crystal, symmetry, system, expt., functional, remark, highest phonon wavenumber at q = 0 (without LO–TO splitting) [cm-1]
AgCuPdSb, F-43m, cell parameters taken from AgCuPdAl, -, PET-MAD-S 1.6 (machine-learned potential), without LO-TO splitting, 204
RuNi, P4/mmm, -, -, MACE-MPA-0 (machine-learned potential), without LO-TO splitting, 169
Se, P3_121, under +1.2% shear between [0001] and [11-20], "unstrained Se (trigonal, P3121): highest zone-centre phonon 237 cm⁻¹ (A1 Raman)", MACE-MPA-0+D3(BJ) (machine-learned potential), doubtful: it relaxed to a cell whose proportions differ from the given one's by over 8%; without LO-TO splitting, 205
MgBr2, P4_2/mnm, -, -, PBEsol, without LO-TO splitting, 279
RuCoNiSi6, I4mm, -, -, PET-OMat-S (machine-learned potential), without LO-TO splitting, 360
Sr2MgMoO6, I4/m, -1.2% uniaxial strain along [100], -, PET-OMat-S (machine-learned potential), without LO-TO splitting, 778
ScGaAlN3, Imm2, (001) in-plane biaxial strain of +2%, -, PBE, without LO-TO splitting, 600
wurtzite InN, P63mc, +3.6% shear strain between [0001] and [1-100], "InN (F-43m): highest zone-centre phonon 457 cm⁻¹ (film, Raman scattering)", GFN1-xTB (tight binding), without LO-TO splitting, 432
alpha-Sn, -, uniaxial [001] strain of -0.8%, "Sn (diamond cubic (alpha-Sn), Fd-3m): highest zone-centre phonon 198 cm⁻¹ (film, 300 K, Raman spectroscopy)", GFN1-xTB (tight binding), without LO-TO splitting, 215
spinel MgGa2O4, Fd-3m, -3% biaxial strain in the (001) plane, "unstrained MgGa2O4 (alloy, Fd-3m): highest zone-centre phonon 752.2 cm⁻¹ (Raman)", PBEsol, without LO-TO splitting, 699
CuCrTiSe4, Ima2, -, -, MACE-MPA-0 (machine-learned potential), doubtful; without LO-TO splitting, 252
AgIn, P-6m2, -, -, PET-OMat-S (machine-learned potential), without LO-TO splitting, 145
ordered Mg0.5Zn0.5O, R3m, "(0001) biaxial strain, ε∥ = -4.5%, ε⊥ = 0", -, PBE, without LO-TO splitting, 600
HfNbSi4, Amm2, -, -, PET-OMat-S (machine-learned potential), without LO-TO splitting, 427
NbP, I4_1md, (001) in-plane biaxial strain of -2%, "unstrained NbP (non-centrosymmetric body-centred tetragonal (NbAs type), I41md): highest zone-centre phonon 389.2 cm⁻¹ (single crystal, 300 K, polarized micro-Raman)", PBE, without LO-TO splitting, 387
CaBi2Pb, P4/mmm, -, -, PET-OMat-S (machine-learned potential), without LO-TO splitting, 133
SrHF, F-43m, cell parameters taken from BaHF, -, PBE, doubtful; without LO-TO splitting, 549
ordered Hf0.5Zr0.5Se2, -, "sheet, uniaxial ε = +3% along the shortest lattice translation", -, PET-MAD-S 1.6 (machine-learned potential), without LO-TO splitting, 236
Ti2CS2, I4/mmm, -, -, PBE+D3(BJ), without LO-TO splitting, 584
ordered In0.8Al0.2P, R3m, -, -, GFN1-xTB (tight binding), without LO-TO splitting, 373
Sc2MnFeSi2, P-4m2, -, -, SevenNet-l3i5 (machine-learned potential), without LO-TO splitting, 357
elpasolite K2NaFeF6, -, cell parameters taken from Rb2NaFeF6, -, MACE-MPA-0 (machine-learned potential), without LO-TO splitting, 478
ordered In0.2Ga0.4Al0.4Sb, Imm2, -, -, PBEsol, without LO-TO splitting, 325
ReO3-type ScF3, -, -, "highest zone-centre phonon 520 cm⁻¹ (powder, infrared absorption band)", LDA, doubtful; without LO-TO splitting, 495
GaB3P4, Cm, -, -, GFN1-xTB (tight binding), without LO-TO splitting, 715
WS2, P6_3/mmc, (0001) in-plane biaxial strain of +1%, "unstrained WS2 (P63/mmc): highest zone-centre phonon 438.3 cm⁻¹ (powder, 300 K, infrared reflectance)", PBE+D3(BJ), without LO-TO splitting, 434
ordered Ba0.5Sr0.5ZrSe3, P-6m2, -, -, SevenNet-0 (machine-learned potential), without LO-TO splitting, 257
Sr2ZrRuO6, I4/m, -, -, SevenNet-0 (machine-learned potential), without LO-TO splitting, 748
CuPt-ordered In0.5Ga0.5P, -, -, "In0.5Ga0.5P (alloy, F-43m): highest zone-centre phonon 372 cm⁻¹ (infrared transmission)", RPBE, without LO-TO splitting, 334
Al12P6BiSb4As, Cm, -, -, MACE-MPA-0 (machine-learned potential), without LO-TO splitting, 415
Ca3AlNbO7, I4mm, -, -, SevenNet-l3i5 (machine-learned potential), without LO-TO splitting, 740
Pb4SSe2Te, R3m, -, -, GFN1-xTB (tight binding), without LO-TO splitting, 269